Calculated properties

* tetragonal CsAgHg3O4 (P-42m, #111): DFT (r2SCAN) volume per atom 22.1 Å³ per atom
* tetragonal RhTh2N2 (I4/mmm, #139): DFT (r2SCAN) volume per atom 16.7 Å³ per atom
* monoclinic TlMo2TcTe3 (P21/m, #11): r2SCAN+rVV10 volume per atom 25.4 Å³ per atom
* hexagonal Mg7Bi (P-6m2, #187): DFT (r2SCAN) volume per atom 23.4 Å³ per atom
* tetragonal YNi2 (I4/mmm, #139): DFT-PBE volume per atom 16.9 Å³ per atom; vs lab value: YNi2 (Fd-3m): volume 15.04 Å³/atom (diffraction)
* Sc2ON (R-3m): DFT (r2SCAN) volume per atom 11.2 Å³ per atom
* FeCN2 (P63/mmc): DFT (r2SCAN) volume per atom 10.2 Å³ per atom; vs lab value: volume 10.87 Å³/atom (293 K, diffraction)
* orthorhombic Li3RhH4 (Cmcm, #63): DFT (r2SCAN) volume per atom 9.2 Å³ per atom